ZnHgBeS3 (space group Imm2) was studied in PET-OMAD-S (machine-learned potential), where its mean atomic volume equals 19.1 Å3/atom.

TaSe2H (space group R3m) was studied in LDA, where its mean atomic volume equals 15.9 Å3/atom.

Ga6Y (space group P4/nbm) was studied in PET-OMAD-S (machine-learned potential), where its mean atomic volume equals 18.5 Å3/atom. Experimentally, it has a volume of 19.07 Å³/atom (diffraction).

Within PBEsol, TiZr5O8 (space group Cmmm) is found to have a mean atomic volume of 11.8 Å3/atom.

RuN2 (space group Pnnm) was studied in r2SCAN+SOC, where its mean atomic volume equals 9.0 Å3/atom.

Al12Co2Ni (space group C2/m) was studied in PET-OMat-S (machine-learned potential), where its mean atomic volume equals 15.1 Å3/atom.

Ni4TiZrHfP4 (space group Pm) was studied in r²SCAN, where its mean atomic volume equals 14.0 Å3/atom.

Sb2ScBiSe3Te3 (space group Pm) was studied in r2SCAN+D3(BJ), where its mean atomic volume equals 29.8 Å3/atom.

InZn2Au2 (space group P4/mbm) was studied in PBEsol, where its mean atomic volume equals 17.6 Å3/atom.

Within HSE06, ZrLi2Na2O4 (space group C2/m) is found to have a mean atomic volume of 12.1 Å3/atom.

Y2OBr2 (space group C2/m) was studied in r2SCAN+D3(BJ), where its mean atomic volume equals 25.4 Å3/atom.

Zn5NbZr4 (space group P4/mmm) was studied in PBEsol, where its mean atomic volume equals 17.4 Å3/atom.

Within r²SCAN, Mn2Ba2As2N (space group C2/m) is found to have a mean atomic volume of 20.8 Å3/atom.

NaLiTa2S4 (space group P-3m1) was studied in r2SCAN+D3(BJ)-ATM, where its mean atomic volume equals 16.4 Å3/atom.

Within rigid-ion Morse (force field), TiGeO4 (space group I-4m2) is found to have a mean atomic volume of 10.8 Å3/atom.

Within r²SCAN, CoAgCs2I2Cl4 (space group C2/m) is found to have a mean atomic volume of 33.3 Å3/atom.